DFT results

Within r2SCAN meta-GGA, tetragonal Al6 Au1 Eu1 in P4/mmm, No. 123 is found to have a volume of 19.9 Å³ per atom.
Within r2SCAN meta-GGA, monoclinic As2 Cs3 O8 Sr1 in C2/m, No. 12 is found to have a volume of 19.7 Å³ per atom.
Within r2SCAN+rVV10, monoclinic C10H5Cl4NS2 in P21, No. 4 is found to have a volume of 14.3 Å³ per atom. Measurements on it find a volume of 15.28 Å³/atom (303 K, diffraction).
Within r2SCAN meta-GGA, orthorhombic Ag6 Ba1 Sr5 in Cmmm, No. 65 is found to have a volume of 30.3 Å³ per atom.
tetragonal Cu2 Pd5 Th1 in I4/mmm, No. 139 was studied in r2SCAN meta-GGA, where its volume equals 15.8 Å³ per atom.
Within r2SCAN meta-GGA, tetragonal Ca2 Mg1 O1 Sc1 in P4/mmm, No. 123 is found to have a volume of 22.7 Å³ per atom.
Within r2SCAN meta-GGA, tetragonal Ce2 Ga10 Pd1 in I4/mmm, No. 139 is found to have a volume of 19.3 Å³ per atom.
Within r2SCAN meta-GGA, hexagonal Ir1 Sc6 Sn2 in P-62m, No. 189 is found to have a volume of 22.6 Å³ per atom.
Within r2SCAN meta-GGA, La2CuAu2 in C2/m is found to have a volume of 24.7 Å³ per atom.
Within r2SCAN meta-GGA, hexagonal Sn1 Sr1 Zn1 in P63/mmc, No. 194 is found to have a volume of 28.4 Å³ per atom.
CaTe in P63/mmc was studied in r2SCAN+rVV10, where its volume equals 32.3 Å³ per atom. In experiments on CaTe (Fm-3m), the volume is 31.93 Å³/atom (diffraction).
cubic Cu1 Rh2 Si1 in Fm-3m, No. 225 was studied in r2SCAN meta-GGA, where its volume equals 12.4 Å³ per atom.
Within r2SCAN meta-GGA, monoclinic Ir2 O12 Ru1 Sr6 in C2/m, No. 12 is found to have a volume of 13.8 Å³ per atom.
monoclinic O8 Ta3 V1 in Cm, No. 8 was studied in r2SCAN+U, where its volume equals 13.2 Å³ per atom.
Within r2SCAN meta-GGA, TiTa5Nb2 in I4/mmm is found to have a volume of 17.9 Å³ per atom.
Within r2SCAN+rVV10, monoclinic C6H6ClNO2 in P21/m, No. 11 is found to have a volume of 10.5 Å³ per atom. In experiments on it, the volume is 11.04 Å³/atom (293 K, diffraction).
Within r2SCAN+U, rhombohedral Na1 O6 Pb2 Pu1 in R3, No. 146 is found to have a volume of 15.2 Å³ per atom.
monoclinic F5 Li1 Tc1 in C2/c, No. 15 was studied in r2SCAN meta-GGA, where its volume equals 13.6 Å³ per atom.
Within r2SCAN+rVV10, monoclinic Ac1 K2 Nd1 Te4 in P2/m, No. 10 is found to have a volume of 38.9 Å³ per atom.
monoclinic Cs1 Na1 O8 Ru2 in C2/m, No. 12 was studied in r2SCAN meta-GGA, where its volume equals 19.2 Å³ per atom.
orthorhombic Al1 Pd1 Pt14 in Amm2, No. 38 was studied in r2SCAN meta-GGA, where its volume equals 15.2 Å³ per atom.
monoclinic Sb2 Sc1 Zn1 in Cm, No. 8 was studied in r2SCAN meta-GGA, where its volume equals 22.6 Å³ per atom.
tetragonal As4 Ba4 Nb1 in P42/nmc, No. 137 was studied in r2SCAN+rVV10, where its volume equals 34.2 Å³ per atom.
Within r2SCAN meta-GGA, trigonal Ba1 Ir1 O6 Ti1 in P312, No. 149 is found to have a volume of 14.9 Å³ per atom.
Within r2SCAN+rVV10, trigonal As1 Cl6 Cs1 Mg1 in P312, No. 149 is found to have a volume of 31.2 Å³ per atom.
Within r2SCAN meta-GGA, orthorhombic Ba1 Ga2 Sn2 Sr2 in Immm, No. 71 is found to have a volume of 32.2 Å³ per atom.
Within r2SCAN+U, NiTa2O6 in P321 is found to have a volume of 11.0 Å³ per atom. In experiments on NiTa2O6 (P42/mnm), the volume is 11.33 Å³/atom (diffraction).
triclinic N1 Na1 Pb1 in P-1, No. 2 was studied in r2SCAN meta-GGA, where its volume equals 22.3 Å³ per atom.
tetragonal Ag1 Li1 Se4 Tl2 in I-4, No. 82 was studied in r2SCAN+rVV10, where its volume equals 27.7 Å³ per atom.
Within r2SCAN meta-GGA, cubic Ac1 Cu3 F12 Li4 in Im-3, No. 204 is found to have a volume of 10.6 Å³ per atom.
tetragonal Ga2 Hf1 Zr1 in I-4m2, No. 119 was studied in r2SCAN meta-GGA, where its volume equals 18.8 Å³ per atom.
monoclinic CmO(OH) in P21/m, No. 11 was studied in r2SCAN meta-GGA, where its volume equals 12.3 Å³ per atom.